[SevenNet-0 (machine-learned potential)] Ti₄CrFe₂Co (#160) (remark: without LO-TO splitting): maximum zone-center phonon frequency (no LO-TO splitting) = 258 cm^-1
[r2SCAN] Sr3In3Si2TaO14 (P321) (remark: without LO-TO splitting): maximum zone-center phonon frequency (no LO-TO splitting) = 966 cm^-1
[MACE-MPA-0 (machine-learned potential)] Pt2Ir2GeSi3 (Pm) (remark: without LO-TO splitting): maximum zone-center phonon frequency (no LO-TO splitting) = 391 cm^-1
[SevenNet-0 (machine-learned potential)] Sr₂FeTaO₆ (#123) (remark: without LO-TO splitting): maximum zone-center phonon frequency (no LO-TO splitting) = 712 cm^-1
[WC] ordered Ge₀.₃₇₅Si₀.₆₂₅ (#38) (remark: without LO-TO splitting): maximum zone-center phonon frequency (no LO-TO splitting) = 484 cm^-1
[SevenNet-l3i5 (machine-learned potential)] mercuric sulfate (#216) (remark: without LO-TO splitting): maximum zone-center phonon frequency (no LO-TO splitting) = 1027 cm^-1
[MACE-MPA-0 (machine-learned potential)] Cs₂SiBrI₅ (#107) (remark: without LO-TO splitting): maximum zone-center phonon frequency (no LO-TO splitting) = 272 cm^-1
[PET-OMat-S (machine-learned potential)] Co₃Sn₃Si (#8) (remark: without LO-TO splitting): maximum zone-center phonon frequency (no LO-TO splitting) = 345 cm^-1
[PBE] HfN (Fm-3m), on the lattice of TiN (remark: without LO-TO splitting): maximum zone-center phonon frequency (no LO-TO splitting) = 687 cm^-1
[PET-MAD-S 1.6 (machine-learned potential)] Cs₃FBr₂ (#187) (remark: without LO-TO splitting): maximum zone-center phonon frequency (no LO-TO splitting) = 156 cm^-1
[PET-OMat-S+D3(BJ) (machine-learned potential)] t-tellurium, ε_biax = -2.4% in the (0001) plane (remark: without LO-TO splitting): maximum zone-center phonon frequency (no LO-TO splitting) = 133 cm^-1 [lab value: unstrained Te (P3221): highest zone-centre phonon = 141 cm⁻¹ (Raman at room temperature)]
[SevenNet-0 (machine-learned potential)] GeSi3 (P3m1), -2% biaxial strain in the (10-10) plane (remark: without LO-TO splitting): maximum zone-center phonon frequency (no LO-TO splitting) = 400 cm^-1 [lab value: Si0.75Ge0.25 (diamond-type random alloy, Fd-3m): highest zone-centre phonon = 502 cm⁻¹ (film, 300 K, Raman scattering)]
[PBEsol] ordered In₀.₅Sc₀.₅N (#156) (remark: without LO-TO splitting): maximum zone-center phonon frequency (no LO-TO splitting) = 561 cm^-1
[PBEsol] TaZn2 (Fd-3m), on the lattice of MgZn2 (remark: without LO-TO splitting): maximum zone-center phonon frequency (no LO-TO splitting) = 287 cm^-1
[PET-OMat-S (machine-learned potential)] B₅Sb₃As₂ (#44) (remark: without LO-TO splitting): maximum zone-center phonon frequency (no LO-TO splitting) = 647 cm^-1
[LDA] KScO₂ (#166) (remark: without LO-TO splitting): maximum zone-center phonon frequency (no LO-TO splitting) = 540 cm^-1
[PET-MAD-S 1.6+D3(BJ) (machine-learned potential)] ordered Cd₀.₅Hg₀.₅Te (#156), ε_biax = +1% in the (0001) plane (remark: without LO-TO splitting): maximum zone-center phonon frequency (no LO-TO splitting) = 145 cm^-1
[PBEsol] gallium selenide, nanosheet, biaxial in-plane strain ε = +2.4% (remark: without LO-TO splitting): maximum zone-center phonon frequency (no LO-TO splitting) = 296 cm^-1
[r2SCAN] cubic Laves phase Au₂Pb, ε_biax = +3.6% in the (110) plane (remark: without LO-TO splitting): maximum zone-center phonon frequency (no LO-TO splitting) = 173 cm^-1
[PBE] L21 YAu₂In (remark: without LO-TO splitting): maximum zone-center phonon frequency (no LO-TO splitting) = 139 cm^-1
[r2SCAN] MgGeN2 (P3m1), +3% uniaxial strain along [0001] (remark: without LO-TO splitting): maximum zone-center phonon frequency (no LO-TO splitting) = 818 cm^-1
[PET-OMat-S (machine-learned potential)] V2SiN (P4/mmm) (remark: not the ground state; without LO-TO splitting): maximum zone-center phonon frequency (no LO-TO splitting) = 541 cm^-1
[MEAM (force field)] Fe2CoNi (P4/mmm) (remark: without LO-TO splitting): maximum zone-center phonon frequency (no LO-TO splitting) = 282 cm^-1
[SevenNet-l3i5 (machine-learned potential)] LiSrGaP2 (I-4m2), -2% uniaxial strain along [110] (remark: without LO-TO splitting): maximum zone-center phonon frequency (no LO-TO splitting) = 431 cm^-1